compound & symmetry & system & theory & remark & result & observed \\
\hline
Mg$_2$Fe$_3$Ga & R$\bar{3}$m, No. 166 & - & AM05 & - & total magnetic moment per atom 1.09 μB/atom & - \\
Hf$_2$MoWO$_{10}$ & Pm, No. 6 & (001) biaxial strain, ε = +1% & GGA-PBEsol & doubtful & m$_h$* (harmonic average over directions) 2.568 m₀ & - \\
C22H14N2 & P21/c & - & r2SCAN+D3(BJ) & - & frequency of the lowest Γ-point optical mode (negative values denote imaginary frequencies) 38.38 cm^-1 & - \\
RbSc$_2$TlSe$_4$ & P$\bar{6}$m2, No. 187 & - & rMS-RPBEl & - & m$_h$* (harmonic average over directions) 0.660 m₀ & - \\
Ta$_{11}$W & Cmmm, No. 65 & (001) biaxial strain, ε = +4.5% & LDA & - & average DOS within approximately ±0.4 eV of the Fermi level 1.258 states/eV per atom & - \\
Hf$_5$PbSe$_8$ & C2/m, No. 12 & - & r2SCAN+rVV10 & - & average DOS within approximately ±0.4 eV of the Fermi level 0.426 states/eV per atom & - \\
silver indium sulfide (AgInS$_2$) & R$\bar{3}$m, No. 166 & 16 GPa & GGA-PBEsol & - & average volume per atom 16.7 Å³/atom & AgInS2 (R-3m) at ambient pressure: volume = 19.76 Å³/atom (diffraction) \\
ilmenite-type zinc metagermanate & - & sheared by +1.5% between the [1$\bar{1}$00] and [0001] axes & HSE & - & electron effective mass 0.27 m₀ & - \\
ScMnIr$_4$ & F$\bar{4}$3m, No. 216 & keeping the ScMnNi$_4$ lattice & r²SCAN & - & mean nearest-neighbour (NN) spacing 2.516 Å; ⟨d$_{NN}$⟩ (Ir site, 6-fold coordination) 2.381 Å & - \\
Pt$_4$Ni$_3$Ga & I4/mmm, No. 139 & - & MACE-MPA-0 (machine-learned potential) & - & incompressibility 206 GPa & - \\
Fe$_2$Co$_5$Zn & I4/mmm, No. 139 & - & GGA-PBEsol & - & heat of formation 0.00 eV per atom & - \\
AgGaSe$_2$O$_8$ & C2/m, No. 12 & under uniaxial strain of +2.4% in the [001] direction & LDA & doubtful & m$_h$* (harmonic average over directions) 3.247 m₀ & - \\
TaCo$_4$Cu & F$\bar{4}$3m, No. 216 & (001) biaxial strain, ε = +3% & GGA-PBEsol & - & average volume per atom 11.9 Å³/atom & - \\
Al$_4$ZrGeO$_{10}$ & Amm2, No. 38 & - & LDA & - & electron effective mass 0.57 m₀ & - \\
Mn$_3$Cu & Pmmn, No. 59 & - & GGA-PBEsol & doubtful & average volume per atom 10.7 Å³/atom & - \\
CoRu$_2$Pd$_3$ & R32, No. 155 & - & SevenNet-0 (machine-learned potential) & - & frequency of the lowest Γ-point optical mode (negative values denote imaginary frequencies) -96.18 cm^-1 & - \\
ZrRu$_3$N$_4$ & Cmmm, No. 65 & 3 GPa & r²SCAN & - & average DOS within approximately ±0.2 eV of the Fermi level 0.857 states/eV per atom & - \\
Li$_2$MgSnTe$_4$ & I$\bar{4}$, No. 82 & - & GGA-PBEsol & doubtful & electron effective mass 0.56 m₀ & - \\
K$_2$SnAs$_2$ & Ibam, No. 72 & - & PBEsol+D3 & doubtful: it includes the strain energy of another functional's geometry & heat of formation -0.39 eV per atom & - \\
Sn4C2AsSe & P-6m2 & - & MACE-MPA-0 (machine-learned potential) & without LO-TO splitting & highest Γ-point phonon frequency 204 cm^-1 & - \\
Sc$_2$Ag$_2$Cu$_2$InGa & P$\bar{4}$m2, No. 115 & - & vdW-DF3-opt1 & - & average volume per atom 16.5 Å³/atom & - \\
lithium nitride (Li$_3$N) & Cmcm, No. 63 & - & GGA-PBEsol & - & average volume per atom 8.4 Å³/atom & Li3N (P6/mmm): volume = 11.36 Å³/atom (diffraction) \\
Mn$_2$GeSe$_4$ & I$\bar{4}$2m, No. 121 & - & PET-OMat-S (machine-learned potential) & doubtful: it relaxed to a cell whose proportions differ from the given one's by over 8% & heat of formation -0.35 eV per atom & - \\
α-As2Te3 & C2/m & - & rev-vdW-DF2 & - & calculated band gap 0.31 eV & band gap = 1.0 eV (298 K) \\
Ba$_3$Pb$_2$Nb$_4$O$_{15}$ & P3m1, No. 156 & - & DD-PBE0 & - & calculated E$_g$ (direct) 4.332 eV & - \\
FeCo$_2$Al & P4/mmm, No. 123 & - & GGA-PBEsol & - & calculated band gap 0.00 eV & - \\
In2AlSbAs2 & P-3m1 & - & PET-OMAD-S (machine-learned potential) & without LO-TO splitting & highest Γ-point phonon frequency 218 cm^-1 & - \\
NaBrF6 & R-3m & - & GGA-PBEsol & - & frequency of the lowest Γ-point optical mode (negative values denote imaginary frequencies) -111.8 cm^-1; mean high-frequency relative permittivity 2.318; n$_∞$ (orientational average) 1.522; double refraction (n$_e$ − n$_o$) -0.016 & - \\
GdF3 & P63/m & - & HSEsol & - & average volume per atom 13.9 Å³/atom & - \\
BaCa$_3$Pd$_6$Cu$_2$ & R3m, No. 160 & - & MACE-MPA-0 (machine-learned potential) & - & Voigt–Reuss–Hill shear modulus 31.55 GPa; isotropic Young's modulus in the Voigt–Reuss–Hill (VRH) scheme 82.59 GPa; C11 122.3 GPa; C12 49.49 GPa; C13 44.68 GPa; C33 125.6 GPa & - \\
SrCaMgH$_6$ & P3m1, No. 156 & - & PET-MAD-S 1.6 (machine-learned potential) & - & frequency of the lowest Γ-point optical mode (negative values denote imaginary frequencies) -488.7 cm^-1 & - \\
ZrRu5Si4 & P4/mmm & - & HSE & - & average volume per atom 13.1 Å³/atom & - \\